Computed values

Q: What does AM05 give for CaCr₂S₄ (P2/m, #10) (spins parallel)?
A: The maximum site-projected spin moment is 2.841 Bohr magnetons.

Task: estimate the LDA (VWN) result for ZrSnPtSe₆ (P3m1, #156) (+3% biaxial strain in the (0001) plane).
Answer: mean density of states in a window of roughly ±0.2 eV centred on E_F 0.145 states/eV per atom

Q: What does PBEsol give for ScU₃Cu₈Si₈ (I4mm, #107) (+3% biaxial strain in the (001) plane)?
A: The net magnetization is 0.3 μB per atom.

Q: What does SevenNet-l3i5 (machine-learned potential) give for Ni₄SnSb (P4mm, #99)?
A: The modulus of rigidity (Hill average) is 28.12 GPa, the Young's modulus (Voigt–Reuss–Hill average) is 78.66 GPa, the elastic stiffness constant C11 is 161.7 GPa, the elastic stiffness constant C12 is 102.7 GPa, the elastic stiffness constant C13 is 110.3 GPa and the elastic stiffness constant C33 is 205.5 GPa.

Task: estimate the MACE-MPA-0 (machine-learned potential) result for Y₂TiAu₆ (P6/mmm, #191).
Answer: formation enthalpy -0.6 eV atom⁻¹

Experimentally, Mn2FeGa (tetragonal Heusler (D0_22-type), I4/mmm) has a saturation moment per atom of 0.1775 μB (5 K, magnetometry).
Task: estimate the PBEsol result for Mn₂FeGa (P4/mmm, #123).
Answer: net magnetization 1.4 μB per atom

Measurements on TiRh (P4/mmm) find a volume of 14.60 Å³/atom (diffraction).
Task: estimate the TM result for L10 TiRh.
Answer: mean atomic volume 15 Å3/atom

Task: estimate the HSE06 result for ScInPo₂ (P3̄m1, #164).
Answer: mean density of states in a window of roughly ±0.2 eV centred on E_F 0.087 states/eV per atom

Q: What does LDA give for MgRh4CoGa2 (P4/mmm)?
A: The net magnetization is 0.4 μB per atom.

Task: estimate the r2SCAN result for Mg2Mn2S3Se (R3m) (remark: not the ground state).
Answer: hole eff. mass (directional harmonic avg.) 0.519 m_e and maximum site-projected spin moment 4.438 Bohr magnetons

Q: What does r2SCAN give for Ga₂AlP₃ (Cm, #8) (at 3 GPa)?
A: The longest P bond length in the first coordination shell is 2.351 Å and the relative change in volume ΔV/V_0 is -3.105 %.

Q: What does r2SCAN give for Al₃Sc₂In₂N₇ (I4/mmm, #139) (+1.5% biaxial strain in the (001) plane)?
A: The hole eff. mass (directional harmonic avg.) is 0.612 m_e, the E_strain is 4.976 meV atom⁻¹ and the mean in-plane normal stress in the tension-positive convention is 5.065 GPa.